Computed values

Measurements on Sb2Se3 (Pnma) find a volume of 27.09 Å³/atom (diffraction). When Sb2Se3 [No. 12] is calculated with PBE+D3(BJ), the volume is 26 Å³ per atom.
When V4GaO8 [F-43m] is calculated with SCAN (remark: doubtful: it includes the strain energy of another functional's geometry), the formation energy is -2.4 eV per atom.
When Nb2TaCN2 [No. 107] is calculated with SevenNet-l3i5 (machine-learned potential), the formation energy is -0.8 eV per atom.
When ZrCrN2 [No. 123] is calculated with MACE-MPA-0 (machine-learned potential) (remark: without LO-TO splitting), the highest zone-center phonon frequency is 485 cm⁻¹.
Experiment gives ScGa3 (Pm-3m) a volume of 17.17 Å³/atom (diffraction). When L12 ScGa3 is calculated with AM05, the volume is 17 Å³ per atom.
We ran DFT-PBEsol on ordered AlSb0.5As0.5 [No. 216] and found that its formation energy is -0.2 eV per atom.
When PbSnSbF [No. 38] is calculated with DFT (LDA), the volume is 25 Å³ per atom.
When YIn3N4 [No. 47] is calculated with DFT-PBEsol, the volume is 13 Å³ per atom.
We ran AM05 on SnGe2 [No. 187] and found that its volume is 27 Å³ per atom.
We ran DFT-PBEsol on ordered Sn0.4375Ge0.125Si0.4375 [No. 156] (at 2 GPa) and found that its density of states within about 0.4 eV of the Fermi level is 0.172 states/eV per atom.
When CoAg [No. 187] (FM spin arrangement) is calculated with SCAN, the density of states within about 0.4 eV of the Fermi level is 0.564 states/eV per atom, the spin polarisation near the Fermi level is -53.32 % and the largest spin moment on one atom is 2.029 μB.
We ran DFT-PBEsol on Mg2LaTaO6 [No. 12] and found that its mean electron effective mass is 0.56 electron masses.